Simulation summary

DFT (PBEsol) run on ZrPd2O6 (space group P-31m, no. 162), uniaxial strain ε = +0.5% along [1-100] finished: theoretical smallest direct gap = 1.171 eV
RS-DDH run on CsO4Br (space group F-43m, no. 216) finished: theoretical smallest direct gap = 8.325 eV
DD-RSH-CAM run on LiHfPtIn (space group F-43m), on the lattice of LiHfPtAl finished: theoretical smallest direct gap = 2.333 eV
HISS run on ordered In0.2Ga0.8P (space group R3m, no. 160) finished: theoretical smallest direct gap = 2.357 eV
DFT (PBEsol) run on Li2ScBS4 (space group I-4, no. 82), fixed Li2AlBS4 cell finished: theoretical smallest direct gap = 2.594 eV
HSE06 hybrid DFT run on MgBiO3 (space group R-3, no. 148), biaxial ε∥ = -1%, (10-10) plane finished: theoretical smallest direct gap = 2.471 eV, E(ε) − E(0) = 2.153 meV per atom, direction-averaged in-plane stress σip (positive for tension) = -2.603 GPa
MS-B86bl run on LiNbSe3 (space group R3c) finished: theoretical smallest direct gap = 1.021 eV
TASK run on CuPt-type In0.5Ga0.5As finished: theoretical smallest direct gap = 0.603 eV [observed: In0.5Ga0.5As (alloy, F-43m): band gap 0.81 eV]
r2SCAN meta-GGA run on GaAlN2 (space group R-3m), +2.4% uniaxial strain along [11-20], other dimensions held finished: theoretical smallest direct gap = 3.241 eV
sX-LDA run on PtN2 (space group Pa-3), +1.5% uniaxial strain along [001] finished: theoretical smallest direct gap = 1.892 eV
mBEEF run on Rb2NaGaI4 (space group P2/m, no. 10), P = 2 GPa finished: theoretical smallest direct gap = 3.610 eV
HSE06+D3(BJ) run on Sn3SeS5 (space group P3m1, no. 156), +1.5% biaxial strain in (0001), no Poisson relaxation finished: theoretical smallest direct gap = 2.174 eV, E(ε) − E(0) = 5.390 meV per atom, direction-averaged in-plane stress σip (positive for tension) = 2.510 GPa
HSE06+D3 run on monoclinic NO2, P = 6 GPa finished: theoretical smallest direct gap = 4.136 eV
HSE06 hybrid DFT run on YLu3O8 (space group Cm, no. 8) finished: theoretical smallest direct gap = 5.938 eV
DFT (PBEsol) run on monoclinic ZrMo2O8 (space group C2/c, no. 15), uniaxial strain ε = -1% along [100] finished: theoretical smallest direct gap = 3.009 eV
MN12-SX run on ZnAgAsO4 (space group Cmcm, no. 63) finished: theoretical smallest direct gap = 3.114 eV
DFT (PBEsol) run on PdP2O6 (space group Pmna, no. 53), uniaxial strain ε = +1.5% along [100] finished: theoretical smallest direct gap = 1.894 eV
r2SCAN meta-GGA run on Hf2N2S (space group Immm, no. 71), uniaxial strain ε = -2.4% along [010] finished: theoretical smallest direct gap = 2.579 eV
DFT-LDA run on CaSeO4 (space group I-4) finished: theoretical smallest direct gap = 4.322 eV
HSE06 hybrid DFT run on YLuCu2Te4 (space group P2/m, no. 10) finished: theoretical smallest direct gap = 1.339 eV, directionally averaged hole effective mass (harmonic mean) = 0.330 m0
r2SCAN+rVV10 run on β-Ga2Se3 (space group Cc), -0.8% biaxial strain in the (001) plane finished: theoretical smallest direct gap = 1.660 eV [observed: unstrained Ga2Se3 (β, Cc): band gap 1.98 eV (300 K, electrical)]
r2SCAN50 run on zinc-blende CdS (space group F-43m), -1% uniaxial strain along [001] finished: theoretical smallest direct gap = 4.567 eV [observed: unstrained CdS (zincblende, F-43m): band gap 2.4 eV (300 K, direct)]
HSE06+D3(BJ) run on ordered YSBr0.5I0.5 (space group Pmm2, no. 25), fixed Sc2S2BrI cell finished: theoretical smallest direct gap = 2.660 eV
r2SCAN50 run on CsAu3Se2 (space group P-3m1, no. 164) finished: theoretical smallest direct gap = 5.729 eV
HSE06 hybrid DFT run on SrAs3 (space group C2/m), on the lattice of SrP3 finished: theoretical smallest direct gap = 1.156 eV
LAK run on RbMg3ZnPAs2 (space group Pmm2), on the lattice of CsMg3ZnPAs2 finished: theoretical smallest direct gap = 1.679 eV
DFT-LDA run on wurtzite GaP (space group P63mc), +0.75% biaxial strain in the (10-10) plane finished: theoretical smallest direct gap = 1.244 eV [observed: GaP (P63mc): band gap 2.19 eV (nanostructure, film, 10 K, photoluminescence excitation)]
WC run on alpha′-Ga2S3 (space group Cc, no. 9), biaxial ε∥ = -1.2%, (001) plane finished: theoretical smallest direct gap = 1.672 eV [observed: unstrained Ga2S3 (α, monoclinic, Cc): optical gap 3.44 eV]
DFT (PBEsol) run on CaMg2SbAs (space group P3m1) finished: theoretical smallest direct gap = 1.020 eV
DFT-LDA run on KNa2P (space group Pmmn, no. 59), biaxial ε∥ = +0.75%, (001) plane finished: theoretical smallest direct gap = 0.188 eV
HSE06 hybrid DFT run on KAlSiO4 (space group I-4, no. 82), biaxial ε∥ = +2.4%, (110) plane finished: theoretical smallest direct gap = 6.245 eV
RS-DDH+SOC run on CdZn2S2Te (space group Imm2, no. 44) finished: theoretical smallest direct gap = 1.577 eV